Calculated properties

## triclinic tetrathiafulvalene (C6H4S4)
HSE06+D3 results
volume per atom: 15 A^3/atom
experimental value: volume = 14.46 Å³/atom (100 K, diffraction)

## PdCu [R-3m, no. 166]
LDA results
volume per atom: 13 A^3/atom
experimental value: PdCu (Pm-3m): volume = 13.34 Å³/atom (diffraction)